DFT results

| Crystal | Space group | Case | experimental value | Theory | Remark | Result |
|---|---|---|---|---|---|---|
| Nb₂Pd | I4/mcm | -2.4% biaxial strain in the (001) plane | - | optPBE-vdW | - | computed energy gap 0.0 eV |
| Ba₃Sr₃AsP₂Br₃ | Cm | - | - | DFT (PBEsol) | doubtful | hole effective mass (harmonic mean over directions) 2.039 m₀ |
| Sc₄In₂C | I4/mmm | - | - | MACE-MPA-0 (machine-learned potential) | doubtful: the cell is unstable against strain in DFT | stiffness matrix element C11 112.3 GPa; stiffness matrix element C12 31.60 GPa; stiffness matrix element C13 34.82 GPa; stiffness matrix element C33 108.5 GPa; stiffness matrix element C44 -17.06 GPa |
| Ca₂Ga₃Si | Cm | - | - | PET-OMAD-S (machine-learned potential) | - | bulk modulus 54 GPa |
| CaLaCuGa | F4̄3m | - | - | hybrid DFT (HSE06) | without LO-TO splitting | highest-frequency Γ mode without LO–TO splitting 177 1/cm |
| SeOF₂ | P2₁/m | - | - | DD-r²SCANH | - | computed energy gap 8.1 eV |
| AlAu | Cm | - | AlAu (monoclinic B31, P21/m): band gap 0 eV (metallic, no gap) | r²SCAN+SOC | - | computed energy gap 0.0 eV |
| Mg₂Zn₄SeS₄Te | P3 | - | - | PET-MAD-S 1.6 (machine-learned potential) | - | θ_D from the mean sound velocity 294.9 K |
| PrRuSi | P4/nmm | on the lattice of PrCoSi | - | LDA+SOC | 4f moments left out | magnetic moment 0.0 μB per atom |
| La₂GaAl₂Sn | Amm2 | - | - | DFT (r2SCAN) | - | DOS near E_F (about ±0.4 eV) 0.420 states/eV per atom; highest Gamma-point phonon wavenumber of the calculated cell 360.7 1/cm |
| AgCoB | P4/nmm | - | - | SCAN | doubtful: it includes the strain energy of another functional's geometry | heat of formation 0.1 eV/atom |
| Bi₂S₂Se | R3̄m | +1.6% uniaxial strain along [1-100], other dimensions held | - | rVV10 | - | lowest optical-branch frequency at the BZ center (negative for an imaginary mode) 39.54 1/cm |
| AcKSe₂ | R3̄m | -3% biaxial strain in the (0001) plane | - | DFT (PBEsol) | - | V/N 32 Å³ per atom |
| MgGeO₃ | C2/m | - | - | DFT (r2SCAN) | - | average distance from the Ge site to its 4 nearest neighbors 1.771 Å |
| Ti₃O | Cmmm | - | - | hybrid DFT (HSE06) | - | computed energy gap 0.0 eV |
| Sr₃ZrAl₂O₉ | P3̄m1 | - | - | optB88-vdW | - | DOS near E_F (about ±0.4 eV) 0.560 states/eV per atom |
| BeHgCdTe₃ | Imm2 | - | - | DFT (LDA) | doubtful: it includes the strain energy of another functional's geometry | heat of formation -0.2 eV/atom |
| triclinic Mg₂V₂O₇ | - | - | - | DFT (PBEsol) | without LO-TO splitting | highest-frequency Γ mode without LO–TO splitting 1022 1/cm |
| WRhPt | Imm2 | - | - | DFT (PBEsol) | - | resistivity ρ at 300 K 11 μΩ·cm |
| Mg₂SeTe | P3m1 | at 4.5 GPa | - | PET-OMAD-S (machine-learned potential) | without LO-TO splitting | highest-frequency Γ mode without LO–TO splitting 325 1/cm |
| BaIr2Ru | R3m | on the lattice of BaIr2Ni | - | DFT (r2SCAN) | - | DOS near E_F (about ±0.2 eV) 1.164 states/eV per atom; average band velocity magnitude at E_F 2.591 10⁵ m/s |
| Cs₂H₂FI₃ | Fmm2 | - | - | evGW0@r²SCAN | - | computed minimum direct band gap 6.105 eV |
| SnGeSi₄ | P3m1 | - | - | DFT (PBEsol) | - | heat of formation 0.1 eV/atom |
| MgTaPd₆ | P4/mmm | - | - | DFT (r2SCAN) | - | DOS near E_F (about ±0.2 eV) 0.409 states/eV per atom |
| B2 PdAl | Pm3̄m | -1.2% biaxial strain in the (001) plane | - | DFT (PBEsol) | - | computed energy gap 0.0 eV |
| AgNi₂Sn | P4/mmm | - | - | PET-OMat-S (machine-learned potential) | - | stiffness matrix element C44 70.03 GPa; Poisson's ratio (Hill) 0.355; aggregate compressional wave velocity V_P 4.401 km/s; transverse wave speed c_T in a polycrystalline solid 2.087 km/s; θ_D from the mean sound velocity 284.8 K |
| VWP₂ | Imm2 | - | - | TM | - | DOS near E_F (about ±0.2 eV) 0.493 states/eV per atom; average band velocity magnitude at E_F 4.011 10⁵ m/s |
| BaS₂ | Immm | - | BaS2 (C2/c): volume 29.04 Å³/atom (diffraction) | OFR2 | - | V/N 29 Å³ per atom |
| Ba₄Cu₃Au | P6̄m2 | - | - | DFT (PBEsol) | - | DOS near E_F (about ±0.4 eV) 0.762 states/eV per atom; G_H 8.43 GPa; VRH Young's modulus 22.05 GPa; highest Gamma-point phonon wavenumber of the calculated cell 166.0 1/cm; enthalpy of mixing ΔH_mix from the P63/mmc end members BaCu and BaAu -15.96 meV atom⁻¹; Poisson's ratio (Hill) 0.308 |
| Cd₄Pd₂GaAl | P6̄m2 | - | - | SevenNet-l3i5 (machine-learned potential) | - | lowest optical-branch frequency at the BZ center (negative for an imaginary mode) 44.43 1/cm |
| Zr₂InN | R3̄m | - | - | SevenNet-0 (machine-learned potential) | - | V/N 18 Å³ per atom |
| Tl₂WO₄ | I4̄2m | - | Tl2WO4 (phase not stated): formation enthalpy -1159 kJ/mol (298 K) | DFT (PBEsol) | - | heat of formation -1.6 eV/atom |